1. NaGdTiO4 (space group P-421m): r2SCAN magnetic moment 0.00 μB per atom
2. Hf₄N₅Rb (space group R-3m): r²SCAN+rVV10 formation energy -1.76 eV per atom
3. Hf₃Os₂Tl (space group P4/mmm): r2SCAN magnetic moment 0.00 μB per atom
4. Ta2InC (space group P63/mmc), (10-10) surface: r2SCAN surface energy 1.81 J/m²
5. Al₁₂O₂₄SnSr₈ (space group Pm-3m): r2SCAN bulk modulus 87 GPa
6. CaLu₂Te₆Zr (space group C2/m): r²SCAN+rVV10 shear modulus 22 GPa, Young's modulus 53 GPa
7. F₁₂MnTa₂ (space group R-3): optB86b-vdW (remark: the magnetic order is undecided) magnetic moment 0.33 μB per atom
8. H₅N₈O₂Re₃W₂ (space group Cm): r²SCAN+rVV10 density 9.80 g/cm³, energy above competing phases 8 meV/atom
9. magnesium aluminium oxide (MgAl₂O₄) (space group I4₁/amd): r2SCAN bulk modulus 204 GPa; vs experimental value: MgAl2O4 (Fd-3m): bulk modulus 196.2 GPa
10. La2GaAlO6 (space group C2/m): r2SCAN volume 11.3 Å³ per atom
11. F₄₈InSn₇Ti₈ (space group P4/mmm): r2SCAN formation energy -3.15 eV per atom
12. Cs₂F₃HfO₉Ta₃ (space group P-43m): r2SCAN density 6.63 g/cm³, energy above competing phases 27 meV/atom, cohesive energy 6.58 eV/atom
13. La₅LuN₂₂Si₁₂ (space group P4nc): an estimate of Ce³⁺'s light (r²SCAN+U ΔSCF and a learned potential's force constants, scaled to measurement) estimated energy of Ce³⁺'s 5d-4f emission 2.41 eV
14. KSiTe2 (space group P-421c): r²SCAN+rVV10 calculated band gap 1.86 eV
15. Ga₂Ir₅Li₂Mg₂Nb₅Zn₄ (space group Imm2): r2SCAN density 10.57 g/cm³, energy above competing phases 49 meV/atom, cohesive energy 4.78 eV/atom
16. WAl4 (space group Cm), (010) surface: r2SCAN surface energy 1.61 J/m²